Compound; Space group; Case; Theory; Remark; Result; lab value
FeCoNi6B4; Amm2; -; PET-OMat-S (machine-learned potential); -; atomic volume 9 Å³ per atom; -
monoclinic AlInS2; Cm, no. 8; -; r2SCAN; -; atomic volume 25 Å³ per atom; -
cubic Tl2SnCl6 (thallium hexachlorostannate); Fm-3m, no. 225; (001) biaxial strain, ε = +1.5%; PBEsol; -; atomic volume 27 Å³ per atom; unstrained Tl2SnCl6 (Fm-3m): volume 27.53 Å³/atom (diffraction)
orthorhombic GeSiTa2; Pmmm, no. 47; -; PBEsol; -; atomic volume 16 Å³ per atom; -
C6H11NO5; P1; +1% uniaxial strain along [010]; HSE06+D3(BJ); -; calculated lowest direct bandgap 6.780 eV; -
HfPd2Al; P63/mmc; -; PET-OMAD-S (machine-learned potential); -; "polycrystalline shear modulus in the Voigt-Reuss-Hill approximation 55.92 GPa; E_Hill 149.4 GPa; c11 233.5 GPa; c12 124.7 GPa; c13 94.23 GPa; c33 274.9 GPa"; -
trigonal LaNbO6Zr; P-31c, no. 163; -; PBEsol; -; "polycrystalline shear modulus in the Voigt-Reuss-Hill approximation 54.38 GPa; E_Hill 144.3 GPa; c11 269.9 GPa; c12 140.7 GPa; c13 94.07 GPa"; -
CaCu2Al; R-3m; -; PBEsol; -; "density of states N(E) averaged over approximately EF ± 0.2 eV 0.449 states/eV per atom; average vF 7.278 10⁵ m/s; polycrystalline shear modulus in the Voigt-Reuss-Hill approximation 34.58 GPa; E_Hill 87.24 GPa; c11 164.4 GPa; c12 53.00 GPa"; -
rhombohedral AuGa3Zr2; R-3m, no. 166; -; LDA (VWN); -; density of states N(E) averaged over approximately EF ± 0.2 eV 0.523 states/eV per atom; -
trigonal O6ScTaZr; P-31c, no. 163; in the ScTiTaO6 lattice; HSE06; -; "calculated lowest direct bandgap 5.398 eV; direction-averaged hole mass mh (harmonic mean) 1.089 mₑ"; -
W2Co3Ni3; R32; +2.25% biaxial strain in the (0001) plane, other dimensions held; r2SCAN; -; "density of states N(E) averaged over approximately EF ± 0.2 eV 0.709 states/eV per atom; ⟨σ∥⟩ (tension positive) 13.01 GPa"; -
tetragonal HfO4W; P4/nbm, no. 125; -; CHGNet 0.3.0 (machine-learned potential); -; atomic volume 11 Å³ per atom; -
hexagonal BiNiPZr2; P63/mmc, no. 194; -; r2SCAN; -; atomic volume 19 Å³ per atom; -
RuCo2CuNiAl5; Amm2; -; r2SCAN; -; "D_calc 6.526 g/cc; average nearest-neighbor distance 2.478 Å; lattice parameter along the a axis 2.913 Å; b-axis lattice constant 4.070 Å; lattice parameter c 20.43 Å; average Cu-site bond length (14 nearest neighbors) 2.679 Å"; -
tetragonal As2AuGa3Se2; P-4m2, no. 115; -; PBEsol; without LO-TO splitting; highest Γ-point phonon frequency 264 cm-1; -
orthorhombic AuCu8Pd5; Amm2, no. 38; at 2.5 gigapascals; PBEsol; doubtful: it relaxed to a cell whose proportions differ from the given one's by over 8%; atomic volume 13 Å³ per atom; -